Simulation summary

We ran a learned potential, at 300 K with vibrations, on a structure that the potential relaxed and DFT didn't on Na4NiO4 (P-1) and found that its volume at 300 K from a machine-learned potential including vibrational effects is 13.34 Å3/atom.
We ran a learned potential, at 300 K with vibrations, on a structure that the potential relaxed and DFT didn't on half-Heusler lithium zinc arsenide and found that its volume at 300 K from a machine-learned potential including vibrational effects is 17.40 Å3/atom.
When Y3HfN4 (C2/m) is calculated with a learned potential, at 300 K with vibrations, on a structure that the potential relaxed and DFT didn't, the volume at 300 K from a machine-learned potential including vibrational effects is 13.65 Å3/atom.
When Cu2Sb-type manganese aluminum germanide is calculated with a learned potential, at 300 K with vibrations, on a structure that the potential relaxed and DFT didn't, the volume at 300 K from a machine-learned potential including vibrational effects is 15.05 Å3/atom. Measurements on it find a volume of 15.15 Å³/atom (diffraction).
We ran a learned potential, at 300 K with vibrations, on a structure that the potential relaxed and DFT didn't on AgMg2GaTe4 (I-42m) and found that its volume at 300 K from a machine-learned potential including vibrational effects is 31.53 Å3/atom.
When Tb2Rh4Ga3 (Cmce) is calculated with a learned potential, at 300 K with vibrations, on a structure that the potential relaxed and DFT didn't, the volume at 300 K from a machine-learned potential including vibrational effects is 16.98 Å3/atom.
When Sc6MoO12 (R-3) is calculated with a learned potential, at 300 K with vibrations, on a structure that the potential relaxed and DFT didn't, the volume at 300 K from a machine-learned potential including vibrational effects is 11.31 Å3/atom.
We ran a learned potential, at 300 K with vibrations, on a structure that the potential relaxed and DFT didn't on orthorhombic zinc silicon nitride and found that its volume at 300 K from a machine-learned potential including vibrational effects is 10.34 Å3/atom.
We ran a learned potential, at 300 K with vibrations, on a structure that the potential relaxed and DFT didn't on cobalt dititanate (Cmcm) and found that its volume at 300 K from a machine-learned potential including vibrational effects is 11.41 Å3/atom.
We ran a learned potential, at 300 K with vibrations, on a structure that the potential relaxed and DFT didn't on magnesium dititanate (Cmcm) and found that its volume at 300 K from a machine-learned potential including vibrational effects is 11.36 Å3/atom. Experimentally, it has a volume of 11.37 Å³/atom (diffraction).
We ran a learned potential, at 300 K with vibrations, on a structure that the potential relaxed and DFT didn't on CuBS2 (I-42d) and found that its volume at 300 K from a machine-learned potential including vibrational effects is 14.20 Å3/atom.
When NdVO3 (P2_1/m) is calculated with a learned potential, at 300 K with vibrations, on a structure that the potential relaxed and DFT didn't, the volume at 300 K from a machine-learned potential including vibrational effects is 11.73 Å3/atom. Experiment gives NdVO3 (Pm-3m) a volume of 11.77 Å³/atom (diffraction).
We ran a learned potential, at 300 K with vibrations, on a structure that the potential relaxed and DFT didn't on Ca2RhPtP2 (Pmc2_1) and found that its volume at 300 K from a machine-learned potential including vibrational effects is 19.43 Å3/atom.
When Ti2Ni3Cu3 (R32) is calculated with a learned potential, at 300 K with vibrations, on a structure that the potential relaxed and DFT didn't, the volume at 300 K from a machine-learned potential including vibrational effects is 12.47 Å3/atom.
We ran a learned potential, at 300 K with vibrations, on a structure that the potential relaxed and DFT didn't on Cd2Mn3O8 (C2/m) and found that its volume at 300 K from a machine-learned potential including vibrational effects is 11.25 Å3/atom. Experiment gives Cd2Mn3O8 (C2/m) a volume of 11.22 Å³/atom (diffraction).
We ran a learned potential, at 300 K with vibrations, on a structure that the potential relaxed and DFT didn't on silica (P3_121) and found that its volume at 300 K from a machine-learned potential including vibrational effects is 12.52 Å3/atom. In the lab, SiO2 (P41212) shows a volume of 13.34 Å³/atom (diffraction).